Simulation summary

Compound, Space group, Theory, Hubbard-I f-ion valence, Valence-band-to-f charge-transfer energy in the Hubbard-I approximation [eV]
DyICl2, C2/m, "the Hubbard-I limit (on PBEsol, with multiplets scaled to measurement)", 3, 4.1
CeYSb2 (cerium yttrium antimonide), "R-3m, #166", "the Hubbard-I limit (on PBEsol, with multiplets scaled to measurement)", 3, 4.0